When double perovskite caesium sodium bismuth chloride is calculated with HSE06+D3, the mean atomic volume is 31.1 Å³/atom. Experimentally, it has a volume of 31.87 Å³/atom (298 K, diffraction).

When KGaSnSe4 in I222 is calculated with r2SCAN, the mean atomic volume is 31.8 Å³/atom.

When CaTi2O4-type magnesium chromite is calculated with r²SCAN+U, the mean atomic volume is 9.4 Å³/atom. When MgCr2O4 (Fd-3m) is measured, the volume is 10.32 Å³/atom (293 K, diffraction).

We ran BLYP on cubic HoRh in Pm3̄m, no. 221 and found that its mean atomic volume is 20.7 Å³/atom. As measured, HoRh (Pm-3m) has a volume of 19.44 Å³/atom (diffraction).

When AlB2-type niobium diboride is calculated with LAK, the mean atomic volume is 9.4 Å³/atom.

When monoclinic Li₂In₂GeS₆ in Cc, no. 9 is calculated with PBE, the mean atomic volume is 23.6 Å³/atom. Experimentally, it has a volume of 22.29 Å³/atom (296 K, diffraction).

When Tl2Hg3Te4 in C2/c is calculated with PBE0, the mean atomic volume is 34.8 Å³/atom. Measurements on it find a volume of 31.42 Å³/atom (293 K, diffraction).

When tetragonal RbSn₂Br₅ in I4/mcm, no. 140 is calculated with RPBE, the mean atomic volume is 41.5 Å³/atom.

We ran SCAN on post-perovskite CaPtO₃ and found that its mean atomic volume is 11.3 Å³/atom. In experiments on it, the volume is 11.40 Å³/atom (diffraction).

We ran optB86b-vdW on tetragonal PdPb₂ in I4/mcm, no. 140 and found that its mean atomic volume is 23.6 Å³/atom. Experimentally, PdPb2 (I4/mcm) has a volume of 22.95 Å³/atom (diffraction).

When tetragonal anhydrous lithium hydroxide in P4/nmm, no. 129 is calculated with MS2, the mean atomic volume is 8.9 Å³/atom. In experiments on it, the volume is 9.08 Å³/atom (diffraction).

We ran HSE06 on rock-salt titanium mononitride in Fm3̄m, no. 225 and found that its mean atomic volume is 9.3 Å³/atom. Experiment gives it a volume of 9.51 Å³/atom (diffraction).